Computed values

Crystal  Space group  Case  Functional  Remark  Result  measured
hexagonal Nb2CN  P-6m2, No. 187  (11-20) surface plane, film 4.5 angstroms in thickness  DFT-PBEsol  -  density of states N(E) averaged over approximately E_F ± 0.2 eV 0.737 states/eV per atom  -
hexagonal ordered Ta0.5Nb0.5C  P-6m2, No. 187  neutral interstitial B, 48-atom cell, μ_i = μ_i(pure element)  DFT-PBE  doubtful: it includes the strain energy of another functional's geometry  defect formation energy 2.27 eV  -
NiFe  C2/m  (001) surface, 8.5 Å film  DFT-PBEsol  -  density of states N(E) averaged over approximately E_F ± 0.2 eV 0.910 states/eV per atom; spin polarization ratio near the Fermi energy -62.45 %; largest local spin magnetic moment μ_spin 2.870 μB  -
SnCSi6  R3m  Bi substituting for Sn, 1 in 4  DFT (LDA)  -  density of states N(E) averaged over approximately E_F ± 0.4 eV 0.165 states/eV per atom  -
SrTiO3  P4/mmm  V substituting for Ti, under +1.5% of biaxial strain in the (001) plane, 25% V  DFT (r2SCAN)  -  computed widest DOS gap near the Fermi level E_F 1.116 eV; computed energy separation between the highest filled and lowest empty states 0.113 eV  undoped SrTiO3 (Pm-3m): band gap 3.1 eV (powder, diffuse reflectance)
NaAgClBr  R3m  (11-20) surface, 8.3 Å film  DFT-PBE  -  ionization potential (IP) 5.72 eV  -
2H-Si0.5Ge0.5  -  (11-20) surface plane, hydrogen-terminated film, 3.9 Å thick  DFT-PBE  -  slab thickness between the outermost non-H nuclei 1.920 angstrom; minimum interatomic distance excluding H atoms 2.402 angstrom  -
orthorhombic MnFePdNi  Pmm2, No. 25  (110) surface plane, film 6.4 angstroms in thickness  DFT (LDA)  -  magnetization M 1.91 μB per atom  -